* V₂AuAl (space group I4/mmm): HSE06 volume 14.3 Å³ per atom
* NbTaSi₃C₅ (space group P3m1): SevenNet-l3i5 (machine-learned potential) volume 12.0 Å³ per atom
* MgCdS₂ (space group P3m1), -1% (101̄0) biaxial strain: PET-OMAD-S (machine-learned potential) volume 23.4 Å³ per atom
* Ag₂InAsS₄ (space group Aem2): r2SCAN volume 23.9 Å³ per atom
* AgIn (space group P4mm), Cmm2 symmetry before relaxation: PBEsol volume 20.2 Å³ per atom
* BaSCl (space group C2/m): r2SCAN volume 29.7 Å³ per atom
* CGeSi₃ (space group C2/m), at p = 8 GPa: MACE-MPA-0 (machine-learned potential) volume 15.2 Å³ per atom
* rock-salt LiBr: PBEsol volume 19.8 Å³ per atom [experiment: volume = 20.81 Å³/atom (diffraction)]